{"compound": "CuRuCo5", "space_group": "I4mm", "method": "PBEsol", "magnetic moment per atom [μB/atom]": 0.9}
{"compound": "Rb2WClI2Br3", "space_group": "Fmm2", "method": "r²SCAN", "DOS within ~0.2 eV of EF [states/eV per atom]": 1.171}
{"compound": "C14H4Te12", "space_group": "P-1", "system": "under 3 GPa pressure", "method": "LDA", "computed bandgap energy [eV]": 0.0}
{"compound": "ordered BaAl1.5Ga0.5Se4", "space_group": "Pm", "method": "vdW-DF-C09", "electron band mass [m₀]": 0.60}
{"compound": "SnRb2H5F", "space_group": "I4mm", "system": "+0.75% [100] uniaxial strain", "method": "DD-r²SCANH", "computed lowest direct band-gap energy E_dir [eV]": 4.746, "median of the optical transition energies [eV]": 10.42}
{"compound": "Co3FeSi2", "space_group": "C2/m", "system": "under 7.5 GPa pressure", "method": "PBEsol", "DOS within ~0.2 eV of EF [states/eV per atom]": 0.907, "spin polarization near EF [%]": -38.67, "maximum spin magnetic moment on a single atom [μ_B]": 2.350}
{"compound": "Ni12Fe3Mn", "space_group": "P4/mmm", "system": "+0.5% [110] uniaxial strain", "method": "r²SCAN", "atomic volume [Å³/atom]": 11}
{"compound": "Fe5Co", "space_group": "Amm2", "system": "+2.4% [100] uniaxial strain", "method": "PBEsol", "remark": "doubtful", "maximum distance from Co to its first-shell neighbors [Å]": 2.448, "strain averaged over the two transverse directions [%]": -0.306}
{"compound": "CsMg2Hg2As3", "space_group": "Pmmm", "method": "B3LYP", "computed lowest direct band-gap energy E_dir [eV]": 0.913}
{"compound": "Ni2Co3Ba", "space_group": "P6/mmm", "method": "PBEsol", "mass density [g/cm³]": 8.214, "avg. NN distance rNN [Å]": 2.533, "cell parameter a [Å]": 5.046, "c-axis lattice parameter [Å]": 3.956, "mean bond length between the Co site and its 8 nearest neighbours [Å]": 2.490}
{"compound": "Hg5BeS4Te2", "space_group": "P3m1", "method": "PET-MAD-S 1.6 (machine-learned potential)", "lowest optical phonon frequency at Γ (imaginary shown as negative) [cm⁻¹]": 15.83}
{"compound": "GaNb2C", "space_group": "R-3m", "method": "HSE12s", "elastic-constant Debye temperature TD [K]": 440.0}
{"compound": "Pb2HgO2Cl2", "space_group": "C2/m", "method": "PBEsol", "atomic volume [Å³/atom]": 22}
{"compound": "MoS2", "space_group": "P-6m2", "system": "+3% biaxial strain in the (0001) plane, other dimensions held", "method": "HSE06+D3", "avg. NN distance rNN [Å]": 2.404, "minimum first-shell coordination distance d_min of Mo [Å]": 2.404, "maximum distance from Mo to its first-shell neighbors [Å]": 2.405}
{"compound": "W2V5", "space_group": "R-3m", "system": "same cell size and shape as Ta5W2", "method": "PBEsol", "DOS within ~0.2 eV of EF [states/eV per atom]": 1.532}
{"compound": "CuAgPtFe", "space_group": "I-4m2", "method": "vdW-DF2", "magnetic moment per atom [μB/atom]": 0.8}
{"compound": "Pt2ZrS3Se3", "space_group": "P3m1", "method": "r²SCAN", "remark": "doubtful: it includes the strain energy of another functional's geometry", "ΔHf [eV/atom]": -0.8}
{"compound": "Ir8Ru", "space_group": "I4/mmm", "system": "-3% [100] uniaxial strain", "method": "PBEsol", "atomic volume [Å³/atom]": 14}
{"compound": "Y2Co5P2", "space_group": "P4/mmm", "system": "+3% biaxial strain in the (001) plane, other dimensions held", "method": "optB86b-vdW", "DOS within ~0.2 eV of EF [states/eV per atom]": 0.678, "spin polarization near EF [%]": -30.86, "maximum spin magnetic moment on a single atom [μ_B]": 0.457}
{"compound": "Al3Co2Nb3", "space_group": "P-62m", "method": "r²SCAN", "DOS within ~0.2 eV of EF [states/eV per atom]": 0.354, "spin polarization near EF [%]": -5.31, "VRH shear modulus G [GPa]": 89.86, "VRH Young's modulus [GPa]": 227.8, "elastic tensor component C11 [GPa]": 276.0, "elastic tensor component C12 [GPa]": 103.6}
{"compound": "ordered W0.75Mo0.25SeTe", "space_group": "Pm", "system": "+1.5% (001) biaxial strain", "method": "r²SCAN+D3(BJ)", "cell parameter a [Å]": 6.195, "lattice parameter b [Å]": 3.435, "c-axis lattice parameter [Å]": 13.75, "mass density [g/cm³]": 8.362, "avg. NN distance rNN [Å]": 2.631, "minimum first-shell coordination distance d_min of W [Å]": 2.513}
{"compound": "Ni2ZrSi2", "space_group": "I4/mmm", "system": "+2% (001) biaxial strain", "method": "CHGNet 0.3.0 (machine-learned potential)", "atomic volume [Å³/atom]": 14, "expt.": "unstrained Ni2ZrSi2 (I4/mmm): volume 13.61 Å³/atom (diffraction)"}
{"compound": "hexagonal FeGe", "method": "PBEsol+SOC", "DOS within ~0.2 eV of EF [states/eV per atom]": 0.834, "maximum spin magnetic moment on a single atom [μ_B]": 1.466, "max. abs. orbital moment on a single atom [μ_B]": 0.046, "expt.": "ordered moment 1.67 μB (hexagonal, for Fe, 4.2 K)"}
{"compound": "TaZrHfO6", "space_group": "Cmcm", "method": "SevenNet-0 (machine-learned potential)", "ΔHf [eV/atom]": -3.1}